Computed values

Formula  Space group  System  Functional  Remark  Result  measured
Ba3SiO5  I4/mcm  Br substituting for O (next to 6 Ba), 1 in 20  rVV10  doubtful  total magnetization of the cell 0.039 μ_B; largest atomic spin magnetic moment 0.001 μ_B  -
LiSe₂TlZn  P3m1, no. 156  substitutional arsenic impurity at the selenium site (As_Se) (next to 1 Li and 3 Zn), 1 of 12 replaced  HSE06 hybrid DFT  doubtful: the cells may be in different spin or electronic states, so their differences needn't come from the stated change  theoretical maximum bandgap in the neighbourhood of the Fermi energy 1.086 eV  -
HfMn₃Ta₂  -  slab cut parallel to the (110) plane, approximately 9 Å thick, with Re on the outermost Mn sites  HSE06 hybrid DFT  -  theoretical energy band gap 0.0 eV  -
Ag₂Br₆Mo  R-3, no. 148  2D slab, layer count 1  r2SCAN meta-GGA  -  net magnetic moment μ 0.2 μ_B/atom  -
Al₂SiTe  I-42d, no. 122  -  SevenNet-0 (machine-learned potential)  -  shear modulus (VRH average) 15.27 GPa; E_VRH 41.45 GPa; elastic constant C11 69.50 GPa; elastic constant C12 45.14 GPa; elastic constant C13 40.74 GPa; elastic constant C33 51.97 GPa  -
Ba3Pd4Au4  I-42m  -  DFT (PBEsol)  doubtful: the average over energy may be far from the value at the Fermi level itself, and can even change the other way  density of states within about 0.4 eV of the Fermi energy 0.303 states/eV per atom  -
AlInTe₃(100)  P2₁/c, no. 14  thickness t = 12.4 Å  mBEEF  doubtful: it includes the strain energy of another functional's geometry  surface formation energy 0.1 J/m^2  -
Hf2ZrSnSeS7  P1  -  rev-vdW-DF2  -  average volume per atom 23 A^3/atom  -
wurtzite gallium monophosphide(11-20)  -  thickness t = 3.8 Å  HSE06@PBE  -  theoretical energy band gap 2.7 eV  GaP (P63mc): band gap 2.19 eV (nanostructure, film, 10 K, photoluminescence excitation)
Cr₃Ta₄  Cmmm, no. 65  substitutional tungsten impurity at the tantalum site (W_Ta) (15-fold site), 1 of 16 replaced  DFT (PBEsol)  -  energy of substitution 0.4 eV  -
Zr5Ta3C4  Cm  -  DFT-LDA  doubtful: it includes the strain energy of another functional's geometry  mixing enthalpy with respect to P-3m1 Ta₂C and P-3m1 Zr₂C 28.73 meV per atom  -
CN₄NbW₄  P3m1, no. 156  substitutional phosphorus impurity at the nitrogen site (P_N) (site 3 of 4), P doping level: 8.33%  OFR2  -  density of states within about 0.4 eV of the Fermi energy 0.403 states/eV per atom  -
NiPS  Pca2₁, no. 29  neutral vacancy on the nickel sublattice (V_Ni), 24 atoms per supercell  BLYP  -  density of states within about 0.4 eV of the Fermi energy 0.461 states/eV per atom  -
elemental silicon  -  molybdenum substitutional (Mo_Si), 1 of 54 replaced  PET-OMat-S (machine-learned potential)  -  energy of substitution 3.2 eV  -
In₅Pt₁₁  P2/m, no. 10  neutral platinum antisite on the indium site (Pt_In) (next to 12 Pt), Pt-rich environment, 32 atoms per supercell  r2SCAN+SOC  doubtful: it includes the strain energy of another functional's geometry  formation energy 0.7 eV  -
O₈Si₂SnZn₂  C2/m, no. 12  -  HSE06 hybrid DFT  -  theoretical maximum bandgap in the neighbourhood of the Fermi energy 3.553 eV; theoretical energy of the lowest unoccupied state relative to the highest occupied state 3.553 eV  -